Calculated properties

## CdV2O6 (Fm-3m)
r²SCAN results
volume: 11 Å³/atom
experiment: CdV2O6 (C2/m): volume 12.01 Å³/atom (diffraction)

## LaAgTa2O7 (I-4m2), -2% uniaxial strain along [110]
PET-MAD-S 1.6 (machine-learned potential) results
volume: 15 Å³/atom

## AsSbSeTe2 (P21/m)
PET-OMAD-S+D3(BJ) (machine-learned potential) results
volume: 26 Å³/atom

## antifluorite Rb2S (Fm-3m, #225), at 3 GPa
AM05 results
volume: 34 Å³/atom
experiment: Rb2S (Fm-3m) at ambient pressure: volume 37.31 Å³/atom (diffraction)